| compound | symmetry | method | result | measured |
|---|---|---|---|---|
| EuAlSn | No. 194 | r²SCAN | tin site moment -0.04 Bohr magnetons | - |
| Pd4CuSb2 | No. 123 | r²SCAN | palladium 4d density of states at the Fermi energy per eV per palladium atom 0.33; copper 3d density of states at the Fermi energy per eV per copper atom 0.13; antimony 5s density of states at the Fermi energy per eV per antimony atom 0.088; antimony 5p density of states at the Fermi energy per eV per antimony atom 0.57 | - |
| Co3Pt5 | No. 123 | r²SCAN | cobalt 3d density of states at the Fermi energy per eV per cobalt atom 0.97; platinum 5d density of states at the Fermi energy per eV per platinum atom 0.37 | - |
| Ce3Pd5Si | No. 74 | r²SCAN | average volume per atom 20.3 Å^3/atom | volume 20.23 Å³/atom (diffraction) |
| PdRh2S4 | Fd-3m | r²SCAN | mean Pd Bader volume 19.8 Å^3; mean Rh Bader volume 13.8 Å^3; mean S Bader volume 18.5 Å^3 | - |
| NaSn2Sb2 | No. 166 | r²SCAN+rVV10 | volume-specific absorption cross-section σ_abs/V of a small sphere in H₂O (400–700 nm) 7.5 μm²/μm³; volume-specific absorption cross-section σ_abs/V of a small sphere in H₂O (700–1350 nm) 4.1 μm²/μm³ | - |
| Ca3Si2N2 | P21/m | r²SCAN | ε_1 at 633 nm 8.8; imaginary relative permittivity (2nk) at 633 nm 3.4 | - |
| Sr5In2N4 | No. 64 | r²SCAN | B_0 58 GPa | - |